We ran LDA on the niobium molybdenum rhenium selenide Nb2MoReSe8 [P3m1, #156] and found that its near-Fermi-level density of states (DOS, window half-width ≈ 0.4 eV) is 0.539 states/eV per atom.

When AgSb2F12 [P-1, #2] is calculated with r2SCAN+D3(BJ), the near-Fermi-level density of states (DOS, window half-width ≈ 0.4 eV) is 0.210 states/eV per atom, the VRH shear modulus G is 9.10 GPa, the aggregate Young's modulus Y (VRH) is 23.70 GPa and the ν (Hill average) is 0.302.

When the manganese chromium boride MnCrB4 [P6/mmm, #191] is calculated with GGA-PBEsol, the near-Fermi-level density of states (DOS, window half-width ≈ 0.4 eV) is 0.560 states/eV per atom, the electron spin polarization in an energy window around E_F is 28.81 % and the maximum local spin moment is 1.702 Bohr magnetons.

When the niobium molybdenum sulfide NbMoS4 [P-3m1, #164] is calculated with r2SCAN+rVV10, the near-Fermi-level density of states (DOS, window half-width ≈ 0.4 eV) is 0.356 states/eV per atom.

When the niobium tungsten molybdenum sulfide NbW2MoS8 [Pmm2, #25] (+3.6% shear, axes [001] and [100]) is calculated with TASK, the near-Fermi-level density of states (DOS, window half-width ≈ 0.4 eV) is 0.248 states/eV per atom.

We ran optB88-vdW on V5W3Pd4 [I4mm] (I4mm order with 33% unlike pairs) and found that its near-Fermi-level density of states (DOS, window half-width ≈ 0.4 eV) is 0.861 states/eV per atom.

When B5Al3PSb7 [Pmm2, #25] is calculated with vdW-DF2, the near-Fermi-level density of states (DOS, window half-width ≈ 0.4 eV) is 0.069 states/eV per atom.

When the titanium cobalt rhodium silicide TiCoRhSi [Cmmm, #65] is calculated with WC, the near-Fermi-level density of states (DOS, window half-width ≈ 0.4 eV) is 0.668 states/eV per atom.

When the zirconium niobium gallium carbide ZrNbGaC [P3m1, #156] is calculated with HSE, the near-Fermi-level density of states (DOS, window half-width ≈ 0.4 eV) is 0.262 states/eV per atom.

We ran rev-vdW-DF2 on Ba6Zn2HgIn3 intermetallic [Immm, #71] and found that its near-Fermi-level density of states (DOS, window half-width ≈ 0.4 eV) is 0.759 states/eV per atom.

We ran r2SCAN+rVV10 on the cerium yttrium rhodium phosphide CeY3Rh4P4 [C2, #5] (+2% biaxial (001) strain at constant perpendicular cell length) (remark: doubtful: the average over energy may be far from the value at the Fermi level itself, and can even change the other way) and found that its near-Fermi-level density of states (DOS, window half-width ≈ 0.4 eV) is 0.914 states/eV per atom.

When the zirconium vanadium selenide Zr3VSe8 [R-3m, #166] is calculated with TM, the near-Fermi-level density of states (DOS, window half-width ≈ 0.4 eV) is 0.360 states/eV per atom, the electron spin polarization in an energy window around E_F is 65.39 % and the maximum local spin moment is 1.326 Bohr magnetons.

We ran r2SCAN+D3(BJ) on C6H8As2O4 [P21/c, #14] and found that its near-Fermi-level density of states (DOS, window half-width ≈ 0.4 eV) is 0.034 states/eV per atom.

When the hafnium zirconium titanium nitride HfZr2TiN4 [Pmmm, #47] is calculated with mBEEF, the near-Fermi-level density of states (DOS, window half-width ≈ 0.4 eV) is 0.352 states/eV per atom.

When the titanium germanide TiGe2 [Pnma, #62] (same cell size and shape as WGe2) is calculated with GGA-PBEsol (remark: doubtful: a control may not isolate what it is meant to, or may not be quite as described), the near-Fermi-level density of states (DOS, window half-width ≈ 0.4 eV) is 0.414 states/eV per atom.

When Ca3Ni8In [R3m] (at 10 GPa) is calculated with GGA-PBEsol, the near-Fermi-level density of states (DOS, window half-width ≈ 0.4 eV) is 0.766 states/eV per atom.

When C12H12Br4CuN2 [P-1, #2] (under biaxial strain of -0.8% in the (100) plane) is calculated with HSE06+D3(BJ) (remark: doubtful: a missing or small moment may come from starting with too little spin, or none), the near-Fermi-level density of states (DOS, window half-width ≈ 0.4 eV) is 0.074 states/eV per atom.

We ran r²SCAN on ScTiHf2Pd12 intermetallic [I4/mmm, #139] (-0.5% uniaxial deformation along [100]) and found that its near-Fermi-level density of states (DOS, window half-width ≈ 0.4 eV) is 0.149 states/eV per atom, its strain energy per atom is 0.307 meV atom⁻¹ and its uniaxial tensile stress (negative in compression) is -1.267 GPa.

We ran vdW-DF2 on the iron nitride Fe3N [P6322, #182] (magnetic configuration: parallel) and found that its near-Fermi-level density of states (DOS, window half-width ≈ 0.4 eV) is 0.958 states/eV per atom, its electron spin polarization in an energy window around E_F is -44.11 % and its maximum local spin moment is 2.106 Bohr magnetons. Measurements on Fe3N (P6322) find an ordered moment of 2.2 μB (powder, for Fe, 4.2 K, time-of-flight neutron diffraction).

We ran MS-PBEl on Mn3Fe3PdNi intermetallic [C2/m, #12] and found that its near-Fermi-level density of states (DOS, window half-width ≈ 0.4 eV) is 0.689 states/eV per atom, its electron spin polarization in an energy window around E_F is 35.08 % and its maximum local spin moment is 3.402 Bohr magnetons.

When Sb2Al5P4As3 [R3m] is calculated with MGGAC, the near-Fermi-level density of states (DOS, window half-width ≈ 0.4 eV) is 0.305 states/eV per atom.

We ran r²SCAN on La10Ag8ZnAu intermetallic [I4/mmm, #139] and found that its near-Fermi-level density of states (DOS, window half-width ≈ 0.4 eV) is 0.968 states/eV per atom.

When Pb4Ge7C5 [Pm, #6] (P = 10 GPa) is calculated with HSE, the near-Fermi-level density of states (DOS, window half-width ≈ 0.4 eV) is 0.184 states/eV per atom.

When Ta8Co2AlGa intermetallic [P422, #89] (under biaxial strain of -3% in the (001) plane) is calculated with LDA, the near-Fermi-level density of states (DOS, window half-width ≈ 0.4 eV) is 0.800 states/eV per atom.